Crystal; Symmetry; Case; lab value; Functional; Mean atomic volume [Å³/atom]
RbRaF₆; Pm-3; -; -; HSE06; 18
Ba₂MgSb₂; P-3m1; -; -; PBEsol; 38
CaSc₂ZrO₆; R3; at 7.5 GPa; -; r²SCAN; 12
Ta₃MoV₂C₆; P4mm; -; -; PET-OMat-S (machine-learned potential); 10
CsHO; Cmc2₁; -; -; PBEsol; 17
Ti₂AlN; P6₃/mmc; under biaxial strain of +0.5% in the (0001) plane; -; HSE06; 13
SrTa2O6; Pbam; -; SrTa2O6 (Pnma): volume 13.12 Å³/atom (diffraction); r²SCAN; 13
MgZnSe₂; P3m1; uniaxially strained by -2% along [0001]; -; WC; 25
β-Sn; -; uniaxially strained by -3% along [110]; unstrained Sn (I41/amd): volume 27.06 Å³/atom (298 K, diffraction); GFN1-xTB (tight binding); 22
MgNiCuZn; F-43m; -; -; r²SCAN; 13
Ni₃SnN; Pm-3m; under biaxial strain of +1.5% in the (111) plane; -; HISS; 11
GaAl₅N₄P₂; P3m1; at 4.5 GPa; -; r²SCAN; 13